Calculated properties

[HSE06@PBE] ZnI2O6 (P3), sheet, 2 layers: computed band gap = 4.10 eV [measured: bulk ZnI2O6 (P21): optical gap = 3.9 eV (at room temperature, by optical absorption)]
[GGA-PBE] hexagonal AuCuSn2 (P-6m2, hexagonal): computed band gap = 0.00 eV
[HSE] marcasite FeS2 (Pnnm): computed band gap = 2.14 eV
[GLLB-SC] γ-GaSe (R3m, rhombohedral), 2D sheet, 2 layers: computed band gap = 2.59 eV [measured: GaSe (R3m): band gap = 3.0 eV (film, doped, 2 layers, 77 K, Scanning tunnelling spectroscopy)]
[GGA-PBEsol] orthorhombic Cd3Se2S (Cmc21, orthorhombic): computed band gap = 0.71 eV
[HSE] Na2S (Pnma), (010) surface, 4.3 Å film: computed band gap = 2.39 eV
[LDA] monoclinic PbGeS3 (P21/c, monoclinic): computed band gap = 1.59 eV [measured: band gap = 2.57 eV (monoclinic)]
[WC] rock-salt RbF (Fm-3m, cubic): computed band gap = 5.73 eV [measured: optical gap = 9.5 eV (lowest absorption peak)]
[HSE06@PBE] SiO2 (P6222): computed band gap = 7.45 eV [measured: SiO2 (amorphous, fused silica): band gap = 9.0 eV (298 K)]
[GW (G0W0 from PBE)] monoclinic Ta3NbN4 (C2, monoclinic): computed band gap = 0.69 eV
[GGA-PBE] WN, (11-20)-oriented film, about 7 Å thick: computed band gap = 0.00 eV
[LAK] Hf2ZrTiO8 (I-4): computed band gap = 3.97 eV
[PBE+D4] (100)-oriented monoclinic CsAg3S2 surface (C2/m, monoclinic), 14.6 Å film: computed band gap = 0.53 eV
[PBE0] tetragonal SrPbTi2O6 (I-42m, tetragonal): computed band gap = 3.81 eV [measured: Pb0.5Sr0.5TiO3 (alloy): optical gap = 3.55 eV (film)]
[GW (G0W0 from PBEsol)] tetragonal MgZnF4 (I41md, tetragonal): computed band gap = 8.72 eV
[r²SCAN] (001)-oriented orthorhombic ZnBi surface (Pbca, orthorhombic), 8.2 Å film (remark: doubtful): computed band gap = 0.22 eV
[GGA-PBE] MgAl2Si2, (11-20) film, about 8 Å thick (on the ordered crystal's own axes), with Sn for the outermost Al: computed band gap = 0.00 eV
[r²SCAN] hexagonal diamond Si (P63/mmc, hexagonal): computed band gap = 0.60 eV [measured: band gap = 1.2 eV (4-layer polytype, optical transmission)]
[LDA] monoclinic HgAl2Se4 (C2, monoclinic): computed band gap = 1.40 eV
[HSE06@PBE] (111)-oriented vacancy-ordered double perovskite Cs2SnCl6 surface, 6.2 Å film: computed band gap = 4.21 eV [measured: bulk Cs2SnCl6 (Fm-3m): optical gap = 4.66 eV (diffuse reflectance)]
[GLLB-SC] rhombohedral BiSbSe3 (R3m, rhombohedral): computed band gap = 0.25 eV
[GLLB-SC] (100)-oriented orthorhombic SiGe surface (Pmna, orthorhombic), 7.9 Å film, hydrogen-capped: computed band gap = 1.80 eV [measured: Si0.5Ge0.5 (alloy, amorphous): optical gap = 1.45 eV (film, hydrogenated a-Si,Ge:H, about 50 at.% Ge, glow discharge, Tauc plot)]
[GGA-PBEsol] trigonal EuGaAl2As (P3m1, trigonal): computed band gap = 0.00 eV
[GGA-PBE] (100)-oriented monoclinic ScInN2 surface (C2/m, monoclinic), 20.6 Å film: computed band gap = 1.58 eV
[HSE06@PBE] (11-20)-oriented trigonal GaAl2As3 surface (P3m1, trigonal), 10.0 Å film: computed band gap = 1.36 eV
[HSE06@PBE] monoclinic SnGeSe2 (P21/m, monoclinic), 2D sheet, 1 layer: computed band gap = 1.23 eV
[GGA-PBEsol] (010)-oriented monoclinic SnGeSi surface (Cm, monoclinic), 4.2 Å film, hydrogen-capped: computed band gap = 1.84 eV
[rev-vdW-DF2] monoclinic W2Te3S (Cm, monoclinic), 2D sheet, 2 layers: computed band gap = 1.03 eV
[rSCAN] HfZrNb2N4 (Pmm2): computed band gap = 0.00 eV
[HSE06@PBE] lonsdaleite (C) (P63/mmc, hexagonal), (10-11) surface, 12.5 Å film, hydrogen-capped: computed band gap = 2.90 eV [measured: bulk C (diamond, Fd-3m): band gap = 5.5 eV (298 K)]
[r2SCAN+D3(BJ)] monoclinic WMoS2Te2 (Cm, monoclinic): computed band gap = 1.00 eV
[GGA-PBE] CrGaS2Br2 (Pmm2), sheet, 2 layers: computed band gap = 0.49 eV